At the HISS level, an As dopant on a N site in ordered Sc<sub>1.5</sub>Al<sub>0.5</sub>N [No. 194] (substituted fraction x = 1/16) shows a density of states within about 0.4 eV of the Fermi level of 0.248 states/eV per atom.
According to SCAN+rVV10, TlAlPo<sub>2</sub> [No. 140] has an electron effective mass of 0.29 electron masses.
According to PET-OMAD-S (machine-learned potential), the (101) surface of BaMg2Bi2 [I4/mmm] (8.8 Å film) has a surface energy of 0.47 J/m².
At the MACE-MPA-0 (machine-learned potential) level, a neutral Pt-on-Rh antisite in Ir2RhPt [P4/mmm] (32-atom cell, from the pure elements) shows a formation energy of 0.26 eV.
According to HSE06, the (100) surface of SrTeF6 [C2/m] (8.9 Å film) has a calculated band gap of 6.21 eV.
At the LDA level, Ca4CdAg3 [Im-3m] (remark: doubtful: it includes the strain energy of another functional's geometry) shows a formation energy of -0.30 eV per atom.
According to SevenNet-l3i5 (machine-learned potential), ordered NiZr<sub>0.625</sub>Ti<sub>0.375</sub> [No. 139] has a bulk modulus of 132 GPa.
According to GGA-PBEsol, In<sub>2</sub>Ga<sub>3</sub>AsSb<sub>4</sub> [No. 160] has a formation energy of -0.11 eV per atom.
According to TM, a freestanding sheet of NbWS<sub>2</sub>Te<sub>2</sub> [No. 8] (1-layer-thick film) (remark: doubtful: it includes the strain energy of another functional's geometry) has a formation energy of -0.63 eV per atom.
According to SOGGA, a Ni dopant on a Cu site in Hf<sub>2</sub>CuAs<sub>4</sub> [No. 115] (substituted fraction x = 1/4) (remark: doubtful: it includes the strain energy of another functional's geometry) has a substitution energy of -0.71 eV.
At the HSE06 level, a Bi dopant on a Si site (6-fold site) in Yb<sub>3</sub>Cu<sub>4</sub>Si<sub>4</sub> [No. 12] (substituted fraction x = 1/12) shows a density of states within about 0.4 eV of the Fermi level of 0.499 states/eV per atom.
In the lab, BaSO4 (Pnma) shows a volume of 14.44 Å³/atom (293 K, diffraction). According to r²SCAN, BaSO4 [Pnma] has a volume of 14.5 Å³ per atom.
According to r²SCAN, the (11-20) surface plane of VNiGa [No. 187] (film thickness 6.1 Å) has a work function of 4.80 eV.
At the r²SCAN level, Mg4As7P [P1] shows a volume of 26.4 Å³ per atom.
According to HSE06, a Sb dopant on a Ge site in Ni<sub>2</sub>Ge [No. 194] (substituted fraction x = 1/12) (remark: doubtful: it includes the strain energy of another functional's geometry) has a substitution energy of 0.54 eV.
According to HSE06, a Ni dopant on a Cu site in Rh<sub>3</sub>CuAl<sub>4</sub> [No. 47] (substituted fraction x = 1/4) has a density of states within about 0.4 eV of the Fermi level of 0.300 states/eV per atom.